{"compound": "cesium osmiamate", "space_group": "#62", "method": "r²SCAN", "density [g/cm^3]": 5.16, "formation energy with respect to competing phases [meV atom⁻¹]": 112, "cohesive energy [eV atom⁻¹]": 4.76}
{"compound": "phosphorus oxynitride(100) slab", "space_group": "#24", "method": "r²SCAN", "E_surf [J m-2]": 1.26}
{"compound": "ordered GaSb0.75As0.25", "space_group": "#121", "observed": "GaSb0.75As0.25 (alloy, F-43m): band gap = 0.68 eV (polycrystal, 300 K, optical)", "method": "HSE06", "calculated VBM–CBM gap [eV]": 0.88}
{"compound": "zinc ultraphosphate", "space_group": "#2", "method": "HSE06", "calculated direct gap E_g^dir [eV]": 6.90}
{"compound": "SrPdGa3", "space_group": "#63", "system": "face: (0 1 0)", "method": "a learned potential, on slabs that it relaxed and DFT didn't", "mean surface energy γ of the equilibrium morphology (slabs relaxed by ML force field, not by DFT) [J m-2]": 1.12, "fractional contribution of the dominant facet family to the Wulff surface area, using MLFF-relaxed rather than DFT-relaxed slabs [%]": 24, "equilibrium morphology flatness from MLFF-optimised slabs without DFT re-optimisation": 1.008, "elongation of the Wulff polyhedron based on surface slabs relaxed by a machine-learned force field instead of DFT": 1, "sphericity Ψ of the Wulff construction from slabs optimized with a machine-learned interatomic potential and not with DFT": 0.97, "area fraction of {010} facets in the Wulff shape (MLIP-relaxed slabs, no DFT relaxation) [%]": 2}
{"compound": "MgZn2Te3", "space_group": "Imm2", "method": "r²SCAN+rVV10", "mean atomic volume [A^3/atom]": 29.8}
{"compound": "HfGeTe3", "space_group": "Pnma", "system": "temperature: 300, doping: 20", "method": "r²SCAN", "Fermi surface complexity factor at 300 K for an electron concentration of 10²⁰ cm⁻³": 4.9, "n-type power factor anisotropy at 300 K (best-axis peak over worst-axis value at the same doping)": 294.1, "complexity factor (p-type, 10²⁰ carriers/cm³, 300 K)": 2.7, "thermoelectric power factor (PF) anisotropy ratio, best/worst axis, with hole doping optimised for the best axis (T = 300 K)": 195.8, "two-signed S(300 K) [μV K⁻¹]": 0.0}
{"compound": "HgCd2Se3", "space_group": "#9", "system": "gold dopant on a mercury site (AuHg)", "method": "the study of a defect (r²SCAN+rVV10, against HSE06's band edges, with one trapped carrier's self-interaction removed)", "E_f(defect) at E_F = (E_V + E_C)/2 for the most favorable chemical potentials [eV]": 1.05, "defect formation energy at mid-gap on the lowest-energy site under the most favorable growth conditions [eV]": 1.05}
{"compound": "YPt3Ge(110) slab", "space_group": "#99", "method": "r²SCAN+rVV10", "E_surf [J m-2]": 1.70}
{"compound": "BaPt3In2", "space_group": "#191", "method": "r²SCAN", "shear modulus of elasticity [GPa]": 50, "E [GPa]": 131}
{"compound": "Pb8Ti15GeO48", "space_group": "#8", "method": "B3LYP", "mean atomic volume [A^3/atom]": 12.2}
{"compound": "RuSn2", "space_group": "#140", "method": "r²SCAN", "A({001})/A_total from the Wulff construction [%]": 0.0}
{"compound": "La3Pd2Cu3", "space_group": "#63", "method": "r²SCAN+rVV10", "E_form [eV atom⁻¹]": -0.45}
{"compound": "Ba3Pt4Sb4(112) slab", "space_group": "#71", "method": "r²SCAN+rVV10", "E_surf [J m-2]": 0.88}
{"compound": "Sn2GeO6", "space_group": "#136", "method": "HSE06", "calculated direct gap E_g^dir [eV]": 2.94}
{"compound": "YHfN2", "space_group": "#166", "method": "GGA-PBEsol", "E_form [eV atom⁻¹]": -1.93}
{"compound": "La9Ni5O19", "space_group": "#42", "system": "interstitial cobalt atom (Co_i)", "method": "r²SCAN+U", "volume occupied by a single inserted Co atom [Å^3]": 1.9, "change in total magnetization of the cell upon insertion of one Co atom [μ_B]": 5}
{"compound": "YAM (YAM)", "system": "element: O", "method": "r²SCAN, with a core hole", "mean E_B(O 1s) with the core hole included [eV]": 527.77, "maximum O 1s BE difference between sites [eV]": 1.15}
{"compound": "Ba24FeZr5O36", "space_group": "P1", "method": "r²SCAN", "density [g/cm^3]": 6.04, "formation energy with respect to competing phases [meV atom⁻¹]": 53, "cohesive energy [eV atom⁻¹]": 5.79}
{"compound": "CdZn4Te4Se", "space_group": "Imm2", "system": "neutral Cd vacancy", "method": "r²SCAN+rVV10", "M_tot(with vacancy) − M_tot(pristine) [μ_B]": 0.00}
{"compound": "Ca8La8Fe8Sn7SbO48", "space_group": "#1", "method": "r²SCAN+U", "incompressibility [GPa]": 167}
{"compound": "Ag2CdSiTe4", "space_group": "#121", "method": "HSE06", "calculated VBM–CBM gap [eV]": 1.07}
{"compound": "MoCoP2", "space_group": "P63/mmc", "method": "r²SCAN", "shear modulus of elasticity [GPa]": 131, "E [GPa]": 328}
{"compound": "HgIn2O4(100) slab", "space_group": "#227", "method": "r²SCAN", "E_surf [J m-2]": 0.91}
{"compound": "Pr2Pd2O7", "space_group": "#227", "method": "HSE06", "remark": "4f levels left out", "calculated VBM–CBM gap [eV]": 2.13}
{"compound": "Fe5GeB2", "space_group": "#140", "system": "interstitial oxygen atom (O_i)", "method": "r²SCAN", "O–host binding energy for a single guest atom [eV]": 0.37, "volume occupied by a single inserted O atom [Å^3]": 9.0, "change in total magnetization of the cell upon insertion of one O atom [μ_B]": 1.18}
{"compound": "GaAlAsP", "space_group": "#24", "method": "the study of doping limits (r²SCAN+rVV10, against HSE06's band edges)", "p-type pinning energy relative to the VBM [eV]": -0.40, "n-type dopability limit below the conduction-band minimum (CBM) [eV]": -0.294}
{"compound": "MgCd4Se5", "space_group": "I-4", "method": "r²SCAN+rVV10", "density [g/cm^3]": 5.17, "formation energy with respect to competing phases [meV atom⁻¹]": 6, "cohesive energy [eV atom⁻¹]": 2.93}
{"compound": "KNd2CuS4", "space_group": "Cmcm", "observed": "volume = 24.27 Å³/atom (diffraction)", "method": "r²SCAN+rVV10", "mean atomic volume [A^3/atom]": 24.3}
{"compound": "V2P3O10", "space_group": "P21/m", "method": "HSE06", "calculated direct gap E_g^dir [eV]": 1.72}
{"compound": "monoclinic iron germanide(100) slab", "method": "RPBE", "oxygen adsorption energy calculated with the RPBE functional [eV]": 0.13, "carbon adsorption energy calculated with the RPBE functional [eV]": 2.62, "RPBE adsorption energy of C relative to that of O [eV]": 2.48}
{"compound": "GeSiSe3", "space_group": "P21/c", "method": "evGW0", "calculated VBM–CBM gap [eV]": 2.71}